Calculations on Ge [P43212] (+3% biaxial strain in the (001) plane) with HSE yield a calculated minimum direct band gap of 0.513 eV, an energy relative to the unstrained structure of 19.00 meV per atom and a half-trace of the in-plane stress tensor (compression negative) of 4.630 GPa.
With HSE, we obtain for InAlPSb [R3m] (using the InGaPSb cell parameters) a calculated minimum direct band gap of 0.217 eV.
With HSE06+D3(BJ), we obtain for Al2Ge4O11 [P-1] (using the Al2Si4O11 cell parameters) a calculated minimum direct band gap of 4.282 eV.
With DD-r2SCANH, we obtain for SrMg2Se3 [Immm] a calculated minimum direct band gap of 3.444 eV.
With r2SCAN+D3(BJ), we obtain for Cd2BeS2Te [P3m1] a calculated minimum direct band gap of 0.407 eV.
With HSE, we obtain for Cs2MoO2S2 [C2/c] a calculated minimum direct band gap of 3.340 eV.
Calculations on SrPbTi2SnO8 [Cm] with HSE yield a calculated minimum direct band gap of 3.632 eV.
Calculations on Ba3PtO4 [I4/mmm] (+0.5% biaxial strain in the (001) plane) with BEEF-vdW yield a calculated minimum direct band gap of 2.084 eV.
Calculations on CsLaSSe [R3m] with PBEsol+D3(BJ) yield a calculated minimum direct band gap of 2.282 eV.
With HSE, we obtain for KAgO2 [Pmmm] a calculated minimum direct band gap of 2.841 eV.
With SCAN0, we obtain for CuTl3As2Se2 [P-4m2] (remark: doubtful: the k-mesh, or the interpolation on it, may be too coarse) a calculated minimum direct band gap of 0.433 eV.
With HSE, we obtain for RbGeH3 [R3m] a calculated minimum direct band gap of 2.847 eV.
Calculations on Mg5ZnS2Se2Te2 [P1] with HSE yield a calculated minimum direct band gap of 2.678 eV.
Calculations on SnGeSeTe [R3m] (0.5 GPa) with WC yield a calculated minimum direct band gap of 0.423 eV.
With HSE, we obtain for SrHgF4 [P4/mmm] (using the CaHgF4 cell parameters) a calculated minimum direct band gap of 4.531 eV and a median photon energy of the optical transitions of 15.29 eV.
Experiment gives CuGaS1.5Se0.5 (alloy, I-42d) a band gap of 2.29 eV (experimental value quoted from Samanta). Calculations on Cu2Ga2S3Se [Cm] with HSE12s yield a calculated minimum direct band gap of 1.419 eV.